Simulation summary

With HSE, we obtain for MgHg₂Be₂Te₅ (space group R3m) a calculated E_g of 1.4 eV.
With HSE12s, we obtain for YAg2Si2 (space group I4/mmm) a calculated E_g of 0.0 eV.
With HSE, we obtain for La4PtSeS2 (space group Cmmm) a calculated E_g of 0.0 eV.
Calculations on Ba₂LiO₂F (space group R3̄m) with r²SCAN yield a calculated E_g of 3.2 eV.
With LAK, we obtain for MgBe₄SSe₄ (space group R3m) (under biaxial strain of +1% in the (101̄0) plane) a calculated E_g of 2.9 eV.
With LDA, we obtain for Sr₂CaBr₆ (space group C2/m) a calculated E_g of 3.9 eV.
Calculations on VWMoSe₆ (space group P3m1) with r2SCAN+rVV10 yield a calculated E_g of 0.0 eV.
Calculations on HfMnCoRh (space group F4̄3m) (+1% axial strain in the [001] direction) with r²SCAN yield a calculated E_g of 0.0 eV.
With RS-DDH, we obtain for Ga4BP5 (space group R3m) (at 9 GPa) a calculated E_g of 1.5 eV.
Calculations on Cu3AuSn6 (space group R-3m) with vdW-DF-C09 yield a calculated E_g of 0.0 eV.
Calculations on CoIrPt₄Al₈ (space group C2/m) (under biaxial strain of -2.4% in the (010) plane) with HSE yield a calculated E_g of 0.0 eV.
With GGA-PBEsol, we obtain for Fe5Ni6Si (space group C2/m) a calculated E_g of 0.0 eV.
With mBEEF, we obtain for WCo₂Al₃ (space group P4/mmm) a calculated E_g of 0.0 eV.
With PBEsol+SOC, we obtain for ScBN₂ (space group P3m1) a calculated E_g of 1.9 eV.
In experiments on Te (hexagonal, P3121) at ambient pressure, the band gap is 0.33 eV. Calculations on Te (tellurium) (space group Pm3̄m) (pressurized to 6 GPa) with HSE yield a calculated E_g of 0.0 eV.
With MS-PBEl, we obtain for HfTaS2Te2 (space group P3m1) a calculated E_g of 0.0 eV.
Calculations on Cd₂Nb₂O₇ (cadmium pyroniobate) (space group C2/m) (constrained to the Ca₂Nb₂O₇ lattice) with DD-PBE0 yield a calculated E_g of 5.5 eV.
With GW (G0W0 from PBEsol), we obtain for BeZnSeTe (space group I-4m2) a calculated E_g of 2.5 eV.
Calculations on Mg₃LaY₂Ag₃ (space group Amm2) with HSE yield a calculated E_g of 0.0 eV.
Calculations on Mg₄ZnCdO₆ (space group C2) (uniaxial ε_[010] = +2%, ε_⊥ = 0) with HSE12 yield a calculated E_g of 4.0 eV.
With N12, we obtain for Co₅Pd₂ (space group C2/m) a calculated E_g of 0.0 eV.
Calculations on BaAgAsO₄ (space group P4̄2c) with LAK yield a calculated E_g of 2.3 eV.
With GGA-PBEsol, we obtain for Pb₂SnZrO₆ (space group P4/mmm) (constrained to the Pb₂SnTiO₆ lattice) a calculated E_g of 2.4 eV.
Measurements on unstrained MgSiP2 (chalcopyrite, I-42d) find a band gap of 2.34 eV (UV-vis-NIR transmittance). With GGA-PBEsol, we obtain for chalcopyrite magnesium silicon phosphide (space group I4̄2d) (+1% axial strain in the [100] direction) a calculated E_g of 1.1 eV.
With HSE, we obtain for Pb4GaTaO8 (space group Cmmm) (at 2 GPa) a calculated E_g of 2.7 eV.
With HSE, we obtain for CsNa₂Au₃Sb₂ (space group R3̄m) a calculated E_g of 0.9 eV.
Calculations on La₆In₂C (space group Fm3̄m) (pressurized to 3 GPa) with r²SCAN yield a calculated E_g of 0.0 eV.
With HSE, we obtain for Ni12In3Sn (space group P4/mmm) a calculated E_g of 0.0 eV.
Calculations on InGa₅P₂As₄ (space group Pm) with DSH yield a calculated E_g of 1.5 eV.
With vdW-DF-cx, we obtain for In₂B₂Sb₃As (space group P3m1) a calculated E_g of 0.0 eV.
Calculations on ordered GaSb₀.₅P₀.₅As (space group P3m1) (constrained to the Ga₂AlPAs₂ lattice) with HSE yield a calculated E_g of 0.0 eV.
Calculations on ordered GeSb₂Se₀.₅Te₃.₅ (space group Pm) with B3LYP (remark: doubtful) yield a calculated E_g of 0.8 eV.